Simulation summary

K₅LiSbAs in R3m, no. 160
functional: GGA-PBEsol
remark: doubtful
directional harmonic mean hole mass ⟨1/m_h*⟩⁻¹: 1.317 m₀

Ca6HfS8 in Fm-3m, -3% uniaxial strain along [111]
functional: GGA-PBEsol
directional harmonic mean hole mass ⟨1/m_h*⟩⁻¹: 0.576 m₀
E_strain: 5.139 meV per atom
uniaxial normal stress (compression negative): -2.237 GPa

Sc₂MoO₆ in I4̄2m, no. 121
functional: WC
directional harmonic mean hole mass ⟨1/m_h*⟩⁻¹: 1.880 m₀
G_Hill: 54.67 GPa
modulus of elasticity (Hill average): 147.3 GPa
C11: 200.4 GPa
C12: 154.6 GPa

C₆H₅IN₂ in P1̄, no. 2, at 4 GPa
functional: DFT-LDA
remark: doubtful
directional harmonic mean hole mass ⟨1/m_h*⟩⁻¹: 3.802 m₀

Li₂KICl₂ in I4̄2m, no. 121
functional: DFT-LDA
directional harmonic mean hole mass ⟨1/m_h*⟩⁻¹: 1.706 m₀

Mo₃Se₃S₂Te in Cm, no. 8
functional: r2SCAN+D3(BJ)
directional harmonic mean hole mass ⟨1/m_h*⟩⁻¹: 0.890 m₀

Pb2ZrTiO6 in Fm-3m
functional: GGA-PBEsol
directional harmonic mean hole mass ⟨1/m_h*⟩⁻¹: 0.439 m₀
G_Hill: 24.17 GPa
modulus of elasticity (Hill average): 69.41 GPa
C11: 322.4 GPa
C12: 109.1 GPa
measured: PbZr0.5Ti0.5O3 (alloy): shear modulus 30 GPa (ceramic, sample possibly porous)

C₂₈H₂₂O₂S₄ in P2₁/c, no. 14
functional: rVV10
directional harmonic mean hole mass ⟨1/m_h*⟩⁻¹: 1.558 m₀

C10H10O2S2 in C2/c, +1.5% biaxial strain in the (010) plane, other dimensions held
functional: HSE06+D3
remark: doubtful
directional harmonic mean hole mass ⟨1/m_h*⟩⁻¹: 3.933 m₀

tellurium dioxide in C2/c, no. 15, +4.5% shear strain between [100] and [010]
functional: r2SCAN+rVV10
directional harmonic mean hole mass ⟨1/m_h*⟩⁻¹: 0.965 m₀
E_strain: 1.779 meV per atom
shear stress: 0.826 GPa

BaPb₂Te₃ in P3̄m1, no. 164, +0.5% biaxial strain in the (0001) plane
functional: GLLB-SC
directional harmonic mean hole mass ⟨1/m_h*⟩⁻¹: 0.371 m₀

Ag₂BiSbO₄ in C2, no. 5
functional: GGA-PBEsol
remark: doubtful: two programs disagree under PBEsol
directional harmonic mean hole mass ⟨1/m_h*⟩⁻¹: 1.183 m₀

WMoS₃Se, two-dimensional structure, -1% uniaxial strain in its plane, at right angles to a shortest lattice vector
functional: revTPSS
directional harmonic mean hole mass ⟨1/m_h*⟩⁻¹: 0.500 m₀

digallium pentatelluride in Cmc2₁, no. 36
functional: r2SCAN+rVV10
directional harmonic mean hole mass ⟨1/m_h*⟩⁻¹: 0.500 m₀

C₄H₁₀N₂O₄ in P2₁2₁2₁, no. 19, -1.5% biaxial strain in the (001) plane
functional: rVV10
directional harmonic mean hole mass ⟨1/m_h*⟩⁻¹: 4.747 m₀
E_strain: 0.527 meV per atom
average in-plane stress (σ_xx + σ_yy)/2 (tensile > 0): -0.703 GPa

LiSeAsS in Cm, no. 8
functional: GGA-PBEsol
directional harmonic mean hole mass ⟨1/m_h*⟩⁻¹: 0.220 m₀
median of the optical transition energies: 1.108 eV

tetragonal barium tungstate, +2.25% shear strain between [001] and [110]
functional: GGA-PBEsol
remark: doubtful
directional harmonic mean hole mass ⟨1/m_h*⟩⁻¹: 2.847 m₀

BaAl₂Hf₂O₈ in P3̄, no. 147
functional: LDA+U
directional harmonic mean hole mass ⟨1/m_h*⟩⁻¹: 4.630 m₀

sodium hexafluoroaluminate in I4/mmm, no. 139
functional: DFT-LDA
remark: doubtful
directional harmonic mean hole mass ⟨1/m_h*⟩⁻¹: 5.451 m₀

ordered MgSe₀.₁₂₅Te₀.₈₇₅ in Pmm2, no. 25, +4.5% uniaxial strain along [010]
functional: DFT-LDA
directional harmonic mean hole mass ⟨1/m_h*⟩⁻¹: 0.373 m₀

SrAl₂TiO₆ in R32, no. 155, on the lattice of SrAl2ZrO6
functional: GGA-PBEsol
directional harmonic mean hole mass ⟨1/m_h*⟩⁻¹: 1.048 m₀

MgZn₂Cl₆ in C2/m, no. 12, -2.25% biaxial strain in the (001) plane
functional: vdW-DF-cx
directional harmonic mean hole mass ⟨1/m_h*⟩⁻¹: 1.060 m₀

SrGe₂Te₃ in Immm, no. 71
functional: EV93
remark: doubtful
directional harmonic mean hole mass ⟨1/m_h*⟩⁻¹: 0.132 m₀

C₂₀H₁₄N₄ in P1̄, no. 2, at 3 GPa
functional: vdW-DF2
directional harmonic mean hole mass ⟨1/m_h*⟩⁻¹: 1.668 m₀

silver aluminum sulfide in P3m1, no. 156, +3% shear strain between [1-100] and [0001]
functional: TASK
directional harmonic mean hole mass ⟨1/m_h*⟩⁻¹: 0.763 m₀

SnS2 in R-3m
functional: TASK
remark: doubtful
directional harmonic mean hole mass ⟨1/m_h*⟩⁻¹: 0.733 m₀

LiBi₄Nb₃O₁₄ in C2/c, no. 15
functional: DFT-LDA
directional harmonic mean hole mass ⟨1/m_h*⟩⁻¹: 1.265 m₀

Cu4ScInAl2S4Se4 in C2, -1% biaxial strain in the (100) plane
functional: GGA-PBEsol
directional harmonic mean hole mass ⟨1/m_h*⟩⁻¹: 0.443 m₀
E_strain: 1.449 meV per atom
average in-plane stress (σ_xx + σ_yy)/2 (tensile > 0): -1.046 GPa

RuAgF6 in R-3, +2.4% uniaxial strain along [0001]
functional: GGA-PBEsol
remark: doubtful
directional harmonic mean hole mass ⟨1/m_h*⟩⁻¹: 3.431 m₀

molybdenum diselenide in P6̄m2, no. 187, at 1.5 GPa
functional: GGA-PBEsol
directional harmonic mean hole mass ⟨1/m_h*⟩⁻¹: 1.288 m₀
median of the optical transition energies: 3.857 eV
measured: MoSe2 (P63/mmc): hole mass 0.6 m_e (monolayer, 80 K, micro-ARPES)

MnTeO3 in P21/c
functional: GGA-PBEsol
remark: not the ground state; doubtful
directional harmonic mean hole mass ⟨1/m_h*⟩⁻¹: 2.302 m₀

SiH₈ in I4̄m2, no. 119
functional: DFT-LDA
directional harmonic mean hole mass ⟨1/m_h*⟩⁻¹: 1.299 m₀